Computed values

HSE predicts that Cu2Al2Se3Te (C2) (+1.6% [100] uniaxial strain) has a computed smallest direct gap of 1.935 eV.
PBE0 gives HgMgSeTe (Pmm2) (at the lattice parameters of HgCdSeTe) a computed smallest direct gap of 1.650 eV.
Experimentally, HfSe2 (1T, P-3m1) has a smallest direct gap of 2.02 eV (reflectivity). HSE06@PBE predicts that HfSe2 (P42/nmc) has a computed smallest direct gap of 1.038 eV.
HSE06@PBE predicts that MgCdSn2P4 (I-4) (+3% biaxial strain in the (001) plane, other dimensions held) has a computed smallest direct gap of 1.242 eV.
GFN1-xTB (tight binding) gives a freestanding sheet of tungsten selenide WSe2 (in-plane εxx = εyy = -1%) a computed smallest direct gap of 2.206 eV.
GGA-PBEsol gives In2GaAlO6 (Cm) (-2% uniaxial strain along [010]) a computed smallest direct gap of 1.500 eV.
r2SCAN+rVV10 predicts that WMoSTe3 (Pmc2_1) has a computed smallest direct gap of 0.923 eV.
HSE06@PBE predicts that NaMgLaMoO6 (F-43m) has a computed smallest direct gap of 3.799 eV.
GGA-PBEsol predicts that Hf2GeSiO8 (C2) has a computed smallest direct gap of 4.684 eV.
HSE06@PBE gives HfGeSiS6 (P2) a computed smallest direct gap of 2.517 eV.
PBE+U predicts that the niobium vanadium sulfide NbVS5 (Pmn2_1) has a computed smallest direct gap of 0.683 eV.
HSE06@PBE gives Ga2AlP3 (P3m1) (+1.2% shear strain between [11-20] and [1-100]) a computed smallest direct gap of 2.556 eV.
Experiment gives unstrained SiC (3C, F-43m) a smallest direct gap of 6.0 eV (298 K). GW (G0W0@PBE) gives 4H-SiC (+3% [0001] uniaxial strain) a computed smallest direct gap of 4.135 eV.
HSE03 gives HfTiO4 (I41/amd) a computed smallest direct gap of 5.011 eV.
PBE0@PBE predicts that ordered In0.25Al0.75N (P3m1) has a computed smallest direct gap of 3.004 eV.
GGA-PBE gives CdZnSeTe (Pmm2) (+1% biaxial strain parallel to (001)) a computed smallest direct gap of 0.749 eV.
PBE0 gives the lead mercury tin telluride Pb4HgSnTe6 (P-3m1) a computed smallest direct gap of 1.564 eV.
GGA-PBEsol gives GeSiN2O (Cm) (-3.6% biaxial strain parallel to (001)) a computed smallest direct gap of 4.561 eV.
In experiments on PbHfO3 (perovskite, Pbam), the band gap is 3.4 eV (optical measurement). revTPSS gives cubic perovskite PbHfO3 a computed smallest direct gap of 2.431 eV.
Measurements on unstrained TiO2 (anatase, I41/amd) find a smallest direct gap of 3.98 eV (experiment quoted from earlier work). GGA-PBEsol gives the titanium oxide TiO2 (P6_422) (-1% biaxial strain parallel to (0001)) a computed smallest direct gap of 3.529 eV.
HSE gives the barium calcium tin oxide BaCaSn2O6 (P4/mmm) a computed smallest direct gap of 2.626 eV.
HSE03 gives ordered In0.25Al0.75As (Amm2) a computed smallest direct gap of 1.811 eV.
PBE0@PBE gives ordered Sn0.5Ge0.5O (P4/nmm) a computed smallest direct gap of 2.155 eV.
In experiments on unstrained BaZrO3 (cubic perovskite, Pm-3m), the smallest direct gap is 5.3 eV (Γ-Γ). GGA-PBE predicts that the barium zirconium oxide BaZrO3 (P4mm) (at the lattice parameters of PbZrO3) has a computed smallest direct gap of 3.347 eV.